With HSE06@PBE, we obtain for In2Ga3AlN6 (Cm, monoclinic) (under biaxial strain of +3% in the (001) plane, other dimensions fixed) a calculated lowest direct bandgap of 1.850 eV.
With HSE06@PBE, we obtain for chalcopyrite CdGeP2 (I-42d, tetragonal) a calculated lowest direct bandgap of 1.569 eV. Experimentally, it has a band gap of 1.72 eV (chalcopyrite).
With HSEsol, we obtain for NbVO5 (Cm, monoclinic) (ε_biax = +1.6% in the (001) plane) a calculated lowest direct bandgap of 3.210 eV.
With DFT-PBEsol, we obtain for ordered Zr0.75Ti0.25O2 (I-42m, tetragonal) (using the HfZr3O8 cell parameters) a calculated lowest direct bandgap of 3.362 eV.
With B3PW91, we obtain for w-BN (P63mc, hexagonal) (ε_biax = -2.25% in the (0001) plane) a calculated lowest direct bandgap of 10.02 eV. In experiments on BN (hexagonal (layered), P63/mmc), the smallest direct gap is 6.42 eV (film, 300 K, photocurrent excitation spectroscopy).
Calculations on TiO2 (P3221, trigonal) (ε_biax = -1.6% in the (0001) plane) with PBE0 yield a calculated lowest direct bandgap of 5.737 eV. In the lab, unstrained TiO2 (anatase, I41/amd) shows a smallest direct gap of 3.98 eV (experiment quoted from earlier work).
With DFT-HSE06, we obtain for Pb2In2O5 (Ima2, orthorhombic) a calculated lowest direct bandgap of 2.353 eV.
With HSE06@PBE, we obtain for WO3 (P-421m, tetragonal) (uniaxial strain ∥ [110]: +1.5%, transverse dimensions constant) a calculated lowest direct bandgap of 3.030 eV. As measured, unstrained WO3 (P21/c) has a smallest direct gap of 3.5 eV (direct optical gap, photoelectrochemical).
With rVV10, we obtain for SnGeS2 (Pm) a calculated lowest direct bandgap of 0.909 eV.
With PBE0, we obtain for PbSiAs2 (R3m, rhombohedral) (under 1.5 GPa pressure) (remark: doubtful: the step to a band edge, which was taken from another method's bands, may not hold here) a calculated lowest direct bandgap of 1.355 eV.
With DFT-PBE, we obtain for ordered Ge0.5Si2.5N4 (I-4, tetragonal) a calculated lowest direct bandgap of 3.866 eV.
With DFT-PBE, we obtain for K6ZnSe4 (P63mc, hexagonal) (under biaxial strain of +1.5% in the (0001) plane, other dimensions fixed) a calculated lowest direct bandgap of 1.613 eV.
Calculations on Y2Ge2O5 (P-3m1, trigonal) (using the Sc2Ge2O5 cell parameters) with DFT-PBEsol yield a calculated lowest direct bandgap of 0.931 eV.
With HSE03, we obtain for sulvanite Cu3NbS4 a calculated lowest direct bandgap of 2.948 eV.
With DFT (LDA), we obtain for K5Sr2Sb3 (I4/mmm, tetragonal) a calculated lowest direct bandgap of 0.607 eV.
Calculations on Zn2ScAl3O8 (R-3m) (on the lattice of Zn2GaAl3O8) with DFT-PBEsol yield a calculated lowest direct bandgap of 3.846 eV.